Computed values

Formula; Symmetry; System; observed; Theory; Remark; Result
C50H48N6S2; P-1, No. 2; -; -; mBEEF; doubtful; mh* (harmonic average over directions) 2.510 m0
Cd3AlGa2Bi3Te3; Cm; Cm order with 56% unlike pairs; -; r2SCAN; -; mean atomic volume 33.6 Å3/atom
Br5 Cl1 O6 Os3; Fmm2, No. 42; uniaxial strain ε = +2% along [100]; -; r2SCAN+D3(BJ); -; "unit-cell edge length a 5.352 Å; b-axis length 15.52 Å; lattice parameter c 14.83 Å; density 5.942 g/cm3; mean nearest-neighbour (NN) spacing 2.104 Å; shortest bond length from O to its first coordination sphere 1.860 Å"
C9H5F3MoO3; P1; at 8 GPa; C9H5F3MoO3 (P1) at ambient pressure: volume 12.06 Å³/atom (123 K, diffraction); r2SCAN+D3(BJ); -; mean atomic volume 9.1 Å3/atom
B1 Fe1; P-6m2, No. 187; uniaxial strain ε = +1.5% along [1-100]; unstrained B1 Fe1 (Pnma): band gap 0 eV (a metal, no gap); HSE06; -; calculated bandgap energy 0.00 eV
Nb2PtPd3; Pmm2; -0.75% biaxial strain in the (100) plane; -; PET-OMAD-S (machine-learned potential); -; "energy relative to the unstrained structure 1.804 meV per atom; average in-plane normal stress (+ tensile, − compressive) -2.502 GPa"
Hg4 S1 Se2 Te1; R3m, No. 160; +0.75% equibiaxial strain in (10-10); -; N12; -; "energy relative to the unstrained structure 0.521 meV per atom; average in-plane normal stress (+ tensile, − compressive) 0.449 GPa"
As2 Ca1 Pd2 Sm1; P-3m1, No. 164; -; -; PET-OMat-S (machine-learned potential); -; mean atomic volume 21.6 Å3/atom